Calculated properties

- ZnCu2GeSe4 in I-4, -4.5% (100) biaxial strain: DFT-r2SCAN cell volume per atom 20.9 Å³ per atom [lab value: unstrained ZnCu2GeSe4 (I-42m): volume 21.73 Å³/atom (diffraction)]
- osbornite (TiN): DFT (LDA) cell volume per atom 9.1 Å³ per atom [lab value: volume 9.49 Å³/atom (diffraction)]
- Mg2Zn3CdO6 in Cm, +1.5% uniaxial strain along [010]: SevenNet-0+D3(BJ) (machine-learned potential) cell volume per atom 12.8 Å³ per atom
- NiCoRu2Si8 in P4mm, P = 6 GPa: DFT-PBE cell volume per atom 13.6 Å³ per atom